First-principles data

| Crystal | Symmetry | System | lab value | Theory | Remark | Volume [Å³ per atom] |
|---|---|---|---|---|---|---|
| SiGeS4 | P1 | - | - | DFT-PBEsol | - | 22.5 |
| trigonal CoNi₄Ru₂Al₄ | P3m1 | - | - | DFT-PBEsol | - | 12.6 |
| monoclinic FeV₃P₄ | Pm | - | - | DFT-PBEsol | - | 12.5 |
| triclinic SiO₂ | P1 | - | volume 14.74 Å³/atom (diffraction) | SevenNet-0 (machine-learned potential) | - | 17.5 |
| trigonal B₄NP₂As | P3m1 | - | - | DFT-PBEsol | - | 10.7 |
| rhombohedral LiTaSe₃ | R3c | - | - | DFT-PBEsol | - | 21.3 |
| trigonal In₇Bi₂ | P-31m | - | - | PET-MAD-S 1.6 (machine-learned potential) | - | 27.7 |
| TiNi2 | Fd-3m | - | - | DFT-r2SCAN | - | 12.2 |
| monoclinic KCdFBrCl | Cm | - | - | PET-MAD-S 1.6 (machine-learned potential) | - | 25.7 |
| rhombohedral MgHg₄S₂Se₃ | R3m | -2.25% (0001) biaxial strain | - | DFT-r2SCAN | - | 26.8 |
| monoclinic ScZr₅ | Cm | at 1 gigapascals | - | DFT-HSE06 | - | 23.3 |
| cubic NaAg₂AlF₆ | Fm-3m | - | - | MS-B86bl | - | 13.3 |
| VGe2 | P6222 | - | - | HISS | - | 13.9 |
| orthorhombic HfTiMn₃Ge₄ | Fmm2 | - | - | MACE-MPA-0 (machine-learned potential) | - | 15.0 |
| alpha-PbO₂ | Pbcn | - | volume 13.49 Å³/atom (diffraction) | DFT (LDA) | doubtful: it relaxed to a cell whose proportions differ from the given one's by over 8% | 13.0 |
| bcc Au | - | - | Au (Fm-3m): volume 16.96 Å³/atom (diffraction) | PET-OMat-S (machine-learned potential) | - | 18.0 |
| triclinic C₁₀H₁₄O₄Pt | P-1 | - | volume 9.54 Å³/atom (200 K, diffraction) | r²SCAN+D3(BJ) | - | 9.1 |
| Y4HfN5 | I4/m | - | - | BEEF-vdW | - | 14.0 |
| monoclinic Ba₂SiTeSe₃ | P2₁/m | - | - | SevenNet-l3i5+D3(BJ) (machine-learned potential) | - | 31.2 |
| monoclinic Ge₄Sn₄S₂Te₅Se | P2/m | -1.5% (001) biaxial strain | - | DFT-PBEsol | - | 25.4 |
| trigonal Ge₄SiC | P3m1 | -1% (0001) biaxial strain | - | GFN1-xTB (tight binding) | - | 19.3 |
| cubic Hf₃Pt | Pm-3n | - | - | DFT-PBEsol | - | 18.9 |
| tetragonal LaZr₂Pd₂ | I4/mmm | - | - | BEEF-vdW | - | 24.2 |
| trigonal SrMgCu₂As₂ | P-3m1 | - | - | rMS-RPBEl | - | 19.5 |